formula, space group, case, lab value, method, remark, result
hexagonal Ni5Co, P-62m, -, -, PET-OMat-S (machine-learned potential), -, bulk modulus B_0 197 GPa
CdAg5Zn2, I4/mmm, -, -, r2SCAN, -, volumetric mass density 9.600 g/cm^3; mean distance to the closest neighbouring atom 2.803 Å; unit-cell parameter a 6.574 Å; lattice parameter c 6.264 Å; average nearest-neighbor distance at the 14-coordinate Cd site 2.988 Å
monoclinic Ag2Mo5, C2/m, lattice fixed to that of Mo5Cu2, -, HSE06, -, theoretical band gap E_g 0.00 eV
tetragonal AlAgGeS4, I-4, [001] axis strained uniaxially by -2%, -, TASK, -, strong optical absorption onset E_onset at 10 μm⁻¹ 3.547 eV; reflectance R at λ = 589 nm 16.27 %; refractive index at a wavelength of 589 nm 2.352; imaginary part of the refractive index at 589 nm 0.000; refractive index at a wavelength of 193 nm 2.661; imaginary part of the refractive index at 193 nm 1.466
orthorhombic InAu, Pnma, [100] axis strained uniaxially by +2.4%, -, r2SCAN+SOC, -, volume 21.1 Å³ per atom
rhombohedral Ni7W6, R-3m, -, -, r2SCAN, -, unit-cell parameter a 4.724 Å; lattice parameter c 25.68 Å; volumetric mass density 15.20 g/cm^3; mean distance to the closest neighbouring atom 2.468 Å; shortest bond length from Ni to its first coordination sphere 2.349 Å; largest Ni–ligand distance in the first coordination shell 2.860 Å
AuCrS2, P2/c, -, -, PET-OMat-S (machine-learned potential), not the ground state, lowest q = 0 optical phonon frequency ν_opt (minus sign if imaginary) 52.07 cm^-1
tetragonal Fe3Ta2Nb, P4/mmm, -, -, PBEsol, -, ΔE_f -0.15 eV per atom
Sc3S2, R-3m, -, -, SCAN, doubtful: it includes the strain energy of another functional's geometry, ΔE_f -1.70 eV per atom
β-Mo2N, -, -, volume 11.76 Å³/atom (diffraction), MS1, -, volume 11.9 Å³ per atom
rhombohedral GdOH, R-3m, -, -, r2SCAN, -, harmonic mean of the directional hole effective masses 0.840 m_0; highest spin moment of any atom 6.752 μ_B
orthorhombic MnIr5Hf2, Amm2, -, -, rSCAN, -, DOS within ~0.2 eV of E_F 0.609 states/eV per atom; electron spin polarization in an energy window around E_F 9.32 %; highest spin moment of any atom 3.674 μ_B
tetragonal GaNi6Ta, P4/mmm, -, -, r2SCAN, -, DOS within ~0.2 eV of E_F 0.232 states/eV per atom
rhombohedral SnGe12Si, R3m, at a pressure of 8 GPa, -, r2SCAN, -, relative volume variation -8.877 %
SrBi2O6, P-31m, at 7.5 GPa, SrBi2O6 (P-31m) at ambient pressure: volume 15.77 Å³/atom (diffraction), PET-OMAD-S (machine-learned potential), -, volume 14.6 Å³ per atom
monoclinic Ag2SrSe2, C2/c, -, -, PBEsol, doubtful: it relaxed to a cell whose proportions differ from the given one's by over 8%, ΔE_f -0.81 eV per atom
trigonal Cd3Mg3Se2Te4, P3m1, -, -, PBEsol, -, Voigt–Reuss–Hill shear modulus 13.40 GPa; VRH-averaged elastic modulus E 36.26 GPa; C11 61.10 GPa; C12 34.52 GPa; C13 28.73 GPa
tetragonal K2SiBr6, I4/m, -, -, LAK, -, volume 30.0 Å³ per atom
tetragonal Sn4Au4EuSr, P4mm, -, -, LDA+U+SOC, -, magnetic moment per atom 0.70 μB/atom
MgTiCl6, R-3, -, -, evGW0@r2SCAN, -, theoretical band gap E_g 4.50 eV
trigonal CeCs2Br6, P-3m1, lattice fixed to that of Cs2CeCl6, -, r2SCAN, -, Voigt–Reuss–Hill shear modulus 12.57 GPa; VRH-averaged elastic modulus E 33.09 GPa; C11 48.53 GPa; C12 22.05 GPa; C13 19.95 GPa
Ruddlesden-Popper MoSr2O4, -, "uniaxial [001] strain of +2%, laterally clamped", -, CHGNet 0.3.0 (machine-learned potential), -, "E(ε) − E(0) 3.032 meV atom⁻¹; σ (uniaxial, tension positive) 3.158 GPa"
cubic MoNb4Ti, F-43m, -, -, HSE06, without LO-TO splitting, highest optical phonon frequency at Γ 357 cm^-1
tetragonal NiFeZr4, I422, -, -, HSE06, -, volume 18.6 Å³ per atom
tetragonal Co4MoTi5, P4/mmm, under biaxial strain of +1.5% in the (001) plane, -, EAM (force field), -, volume 14.9 Å³ per atom
pyrochlore SnPbO3, -, -, -, N12, -, DOS within ~0.4 eV of E_F 0.735 states/eV per atom
monoclinic SrLi2GeS3Se, Cm, lattice fixed to that of Li2BaGeS3Se, -, WC, -, harmonic mean of the directional hole effective masses 0.883 m_0
ZnCdMnNbO6, P1, spins alternating (100) planes, -, PBEsol, -, highest spin moment of any atom 3.202 μ_B; ΔE vs. FM start -8.42 meV per Mn atom
rhombohedral ordered Hg0.4Zn0.6S0.8Te0.2, R3m, -, -, M08-SO, -, theoretical smallest direct gap 1.409 eV
hexagonal Ni3V, P63/mmc, lattice fixed to that of VCu3, -, PBEsol, -, DOS within ~0.2 eV of E_F 1.191 states/eV per atom; highest spin moment of any atom 0.133 μ_B
monoclinic Co6Pd, C2/m, -, -, PBEsol, -, DOS within ~0.2 eV of E_F 1.059 states/eV per atom; electron spin polarization in an energy window around E_F -72.64 %; highest spin moment of any atom 1.796 μ_B
tetragonal Y3Mg2, P4/mmm, at a pressure of 4.5 GPa, -, revTPSS, -, DOS within ~0.2 eV of E_F 1.247 states/eV per atom